Calculated properties

Crystal & Space group & System & Theory & Result & measured \\
\hline
Ni4S & P-421c & - & DFT-PBEsol & density 8.261 g/cm3; average nearest-neighbour interatomic distance 2.161 Å; cell length a 4.626 Å; c lattice constant 5.013 Å; average Ni-site bond length (2 nearest neighbors) 2.174 Å & - \\
Ba$_4$SbTe$_2$I & Cmme, No. 67 & - & DFT-HSE06 & density 4.929 g/cm3; average nearest-neighbour interatomic distance 3.478 Å; cell length a 10.03 Å; unit-cell parameter b 14.07 Å; c lattice constant 10.06 Å & - \\
InBa$_5$ & P4/mmm, No. 123 & - & DFT-r2SCAN & density 3.890 g/cm3; average nearest-neighbour interatomic distance 3.995 Å; cell length a 4.343 Å; c lattice constant 18.13 Å; average In-site bond length (8 nearest neighbors) 3.647 Å & - \\
Cu$_6$S$_5$Se & R3m, No. 160 & - & DFT-r2SCAN & density 4.848 g/cm3; average nearest-neighbour interatomic distance 2.241 Å; cell length a 3.653 Å; c lattice constant 55.18 Å; average Cu-site bond length (4 nearest neighbors) 2.260 Å & - \\
Co2B3 & P63/mmc & - & DFT-r2SCAN & density 6.288 g/cm3; average nearest-neighbour interatomic distance 1.946 Å; cell length a 2.856 Å; c lattice constant 11.23 Å; average Co-site bond length (7 nearest neighbors) 2.035 Å & - \\
Cu$_{12}$WMg$_3$ & P4/mmm, No. 123 & - & DFT-r2SCAN & density 8.162 g/cm3; average nearest-neighbour interatomic distance 2.601 Å; cell length a 3.816 Å; c lattice constant 14.24 Å; average Cu-site bond length (12 nearest neighbors) 2.639 Å & - \\
CH$_4$As$_2$O & P-42$_1$m, No. 113 & at 3 GPa & r2SCAN+D3(BJ) & density 2.941 g/cm3; average nearest-neighbour interatomic distance 1.312 Å; average As-site bond length (2 nearest neighbors) 1.658 Å & - \\
Pd2CoSn4 & C2/m & - & DFT-r2SCAN & density 8.845 g/cm3; average nearest-neighbour interatomic distance 2.604 Å; cell length a 13.18 Å; unit-cell parameter b 3.679 Å; c lattice constant 6.532 Å; angle β between the conventional lattice vectors a and c 117.7 deg & - \\
Ru$_2$SrBaO$_6$ & P3m1, No. 156 & - & DFT-r2SCAN & density 6.130 g/cm3; average nearest-neighbour interatomic distance 2.125 Å; cell length a 5.671 Å; c lattice constant 5.087 Å; average Sr-site bond length (3 nearest neighbors) 2.590 Å & - \\
WSeTe & P-3m1, No. 164 & - & r2SCAN+D3(BJ) & density 9.443 g/cm3; average nearest-neighbour interatomic distance 2.628 Å; cell length a 3.411 Å; c lattice constant 27.26 Å; average W-site bond length (6 nearest neighbors) 2.628 Å & - \\
CaMg2As2O8 & R-3 & - & DFT-HSE06 & density 3.982 g/cm3; average nearest-neighbour interatomic distance 1.833 Å; cell length a 4.975 Å; c lattice constant 21.39 Å; average Ca-site bond length (12 nearest neighbors) 2.874 Å & - \\
Fe$_{13}$Ge$_3$ & Pm-3m, No. 221 & +1.5% uniaxial strain along [110] & DFT-r2SCAN & density 8.137 g/cm3; average nearest-neighbour interatomic distance 2.479 Å; minimum distance from Fe to its nearest neighbors 2.456 Å; maximum first-shell bond length around iron 2.547 Å; average lateral strain -0.646 % & - \\
Al$_2$GaSb$_3$ & P3m1, No. 156 & P3m1 order with 17% unlike pairs & DFT-HSE06 & density 4.636 g/cm3; average nearest-neighbour interatomic distance 2.664 Å; cell length a 4.342 Å; c lattice constant 21.46 Å & - \\
Re2Pt2Se5Te3 & P3m1 & - & rVV10 & density 8.988 g/cm3; average nearest-neighbour interatomic distance 2.635 Å; cell length a 3.813 Å; c lattice constant 22.60 Å; average Re-site bond length (6 nearest neighbors) 2.677 Å & - \\
ZrNiCuIn & F-43m & - & DFT-r2SCAN & density 8.620 g/cm3; average nearest-neighbour interatomic distance 2.739 Å; cell length a 6.324 Å; average Ni-site bond length (8 nearest neighbors) 2.739 Å & - \\
Se3Te2 & Cc & - & rev-vdW-DF2 & density 4.691 g/cm3; average nearest-neighbour interatomic distance 2.527 Å; cell length a 8.762 Å; unit-cell parameter b 13.74 Å; c lattice constant 6.484 Å; angle β between the conventional lattice vectors a and c 116.8 deg & - \\
Bi$_2$Sb$_2$O$_3$ & R-3m, No. 166 & - & rev-vdW-DF2 & density 8.143 g/cm3; average nearest-neighbour interatomic distance 2.528 Å; cell length a 3.757 Å; c lattice constant 35.50 Å; mean first-shell distance ⟨R⟩ for the O site 2.492 Å & - \\
MgNa$_2$H$_4$ & I4/mmm, No. 139 & - & DFT-PBEsol & density 1.436 g/cm3; average nearest-neighbour interatomic distance 2.017 Å; cell length a 3.779 Å; c lattice constant 12.04 Å; average Mg-site bond length (6 nearest neighbors) 1.920 Å & - \\
InHgSb & C2/m, No. 12 & - & DFT-PBEsol & density 9.375 g/cm3; average nearest-neighbour interatomic distance 2.996 Å; cell length a 6.506 Å; unit-cell parameter b 5.981 Å; c lattice constant 8.143 Å; angle β between the conventional lattice vectors a and c 102.2 deg & - \\
Ta$_2$SC & P6$_3$/mmc, No. 194 & - & DFT-r2SCAN & density 12.29 g/cm3; average nearest-neighbour interatomic distance 2.304 Å; cell length a 3.320 Å; c lattice constant 11.49 Å; average Ta-site bond length (3 nearest neighbors) 2.194 Å & - \\
SnCd$_2$SeTe$_2$ & Immm, No. 71 & - & DFT-PBEsol & density 7.051 g/cm3; average nearest-neighbour interatomic distance 2.919 Å; cell length a 4.239 Å; unit-cell parameter b 5.916 Å; c lattice constant 12.73 Å; average Cd-site bond length (6 nearest neighbors) 2.967 Å & - \\
AuCu3-type Ga$_3$Lu & - & - & DFT-PBEsol & density 9.031 g/cm3; average nearest-neighbour interatomic distance 2.923 Å; cell length a 4.134 Å; average Lu-site bond length (12 nearest neighbors) 2.923 Å & a = 4.19 Å (cubic AuCu3-type, powder X-ray diffraction) \\
Al$_2$Cr$_3$ZrC$_2$ & P3m1, No. 156 & - & DFT-r2SCAN & density 5.465 g/cm3; average nearest-neighbour interatomic distance 2.178 Å; cell length a 2.946 Å; c lattice constant 13.15 Å; average Zr-site bond length (3 nearest neighbors) 2.262 Å & - \\
Al$_6$NiIrTi$_4$ & Imm2, No. 44 & - & DFT-r2SCAN & density 5.603 g/cm3; average nearest-neighbour interatomic distance 2.718 Å; cell length a 3.861 Å; unit-cell parameter b 3.880 Å; c lattice constant 23.91 Å; average Ir-site bond length (12 nearest neighbors) 2.759 Å & - \\